Calculated properties

Within r2SCAN0, monoclinic H<sub>2</sub>Mg<sub>7</sub>O<sub>16</sub>Si<sub>4</sub> (C2, monoclinic) (remark: in the model cell's axes, which needn't be the real crystal's) is found to have a second-order elastic constant C<sub>11</sub> of 282 GPa, a second-order elastic constant C<sub>12</sub> of 71.1 GPa, a second-order elastic constant C<sub>13</sub> of 94.0 GPa, a second-order elastic constant C<sub>33</sub> of 308 GPa, a second-order elastic constant C<sub>44</sub> of 98.4 GPa and a second-order elastic constant C<sub>66</sub> of 93.2 GPa.
Within rVV10, orthorhombic AsCr (Pnma, orthorhombic) is found to have a bulk modulus of 82 GPa.
Within optB86b-vdW, monoclinic Bi<sub>4</sub>Pb<sub>7</sub>Se<sub>13</sub> (C2/m, monoclinic) is found to have a formation enthalpy of -0.48 eV/atom.
Sr2(VO)3(SeO3)5 (Pnma) was studied in r2SCAN+D3, where its mean atomic volume equals 14.2 A^3/atom. When Sr2(VO)3(SeO3)5 (Pnma) is measured, the volume is 14.57 Å³/atom (293 K, diffraction).
Within BEEF-vdW, monoclinic GeIn<sub>2</sub>Na<sub>2</sub>Se<sub>6</sub> (Cc, monoclinic) is found to have a theoretical VBM–CBM gap of 1.42 eV. In the lab, it shows a band gap of 2.47 eV (monoclinic).
spessartine (Al<sub>2</sub>Mn<sub>3</sub>O<sub>12</sub>Si<sub>3</sub>) was studied in rVV10, where its formation enthalpy equals -2.55 eV/atom. Measurements on it find a formation enthalpy of -5693.6 kJ/mol (spessartine, 298 K).
orthorhombic EuGa<sub>2</sub>Se<sub>4</sub> (Fddd, orthorhombic) (geometry: r2SCAN-rVV10) was studied in HISS, where its theoretical VBM–CBM gap equals 2.70 eV.
Within B3LYP, orthorhombic BaV<sub>2</sub>O<sub>6</sub>·H<sub>2</sub>O (P2<sub>1</sub>2<sub>1</sub>2<sub>1</sub>, orthorhombic) (remark: it relaxed far from the starting structure) is found to have a theoretical direct gap E<sub>g</sub>^dir of 5.12 eV.
cubic Hf<sub>3</sub>N<sub>4</sub> was studied in GGA-PBEsol, where its cell parameter a equals 6.651 Å. When Hf3N4 (I-43d) is measured, a = 6.701 Å (diffraction).
Ni<sub>2</sub>O<sub>4</sub>Si spinel was studied in PBE0, where its formation enthalpy equals -2.11 eV/atom. Experimentally, Ni2O4Si (Fd-3m) has a formation enthalpy of -1390 kJ/mol (powder, 298.15 K).
Within BEEF-vdW, tongbaite (C<sub>2</sub>Cr<sub>3</sub>) is found to have a Cr spin magnetic moment m<sub>s</sub> of 0.00 Bohr magnetons and a C spin magnetic moment m<sub>s</sub> of 0.00 Bohr magnetons.
Within vdW-DF2, β-FeSe (P4/nmm) is found to have a cell parameter a of 3.888 Å and a lattice constant c of 5.923 Å. Measurements on FeSe (P4/nmm) find a = 3.771, c = 5.523 Å (tetragonal PbO/PbFCl type, powder XRD).
tetragonal La<sub>2</sub>O<sub>2</sub>Te (I4/mmm, tetragonal) was studied in HSEsol, where its theoretical VBM–CBM gap equals 2.76 eV.
scheelite-type MoO<sub>4</sub>Sr was studied in PET-OMAD, harmonic, on a structure that the potential relaxed and DFT didn't (remark: without LO-TO splitting), where its top zone-centre optical mode equals 872 cm⁻¹. Measurements on MoO4Sr (I41/a) find a highest zone-centre phonon of 888 cm⁻¹ (spontaneous Raman).
rhombohedral Na<sub>3</sub>Li(SO<sub>4</sub>)<sub>2</sub>·6H<sub>2</sub>O (R3c, rhombohedral) was studied in r²SCAN, where its bulk modulus equals 34 GPa.
Within revPBE+D3, AlAs is found to have a mean atomic volume of 22.4 A^3/atom. Experimentally, it has a volume of 22.67 Å³/atom (diffraction).